1. trigonal W2VS5Te [P3m1, trigonal], constrained to the W2ZrS5Te lattice: PBEsol+DMFT max. long-lived d moment (PM state) 0.639 μB, maximum equal-time d-shell moment 1.859 μB, mass enhancement m*/m 1.656
2. La2Hf2O5Se2 [I4/mmm]: OFR2 median optical transition energy E_med 6.532 eV
3. Mg2ZnSe2Te [I-4m2], +1.12% shear strain between [100] and [001]: evGW@r²SCAN computed band gap 3.46 eV
4. monoclinic Cr7Se8 [C2/m, monoclinic]: DFT-PBEsol V/N 17.5 Å³/atom; vs experimental value: volume 18.64 Å³/atom (diffraction)